PBEsol gives HgZnSTe in P3m1 (at 6 GPa) a mean atomic volume of 24.0 Å³/atom.
PBE gives SnGe3SeTe3 in Cm ((001) biaxial strain, ε = -2%) a mean atomic volume of 27.5 Å³/atom.
PET-OMAD-S (machine-learned potential) gives antifluorite Li2Te a mean atomic volume of 22.3 Å³/atom. In experiments on it, the volume is 22.93 Å³/atom (diffraction).
PBE predicts that Al2Te3 in P61 has a mean atomic volume of 32.9 Å³/atom.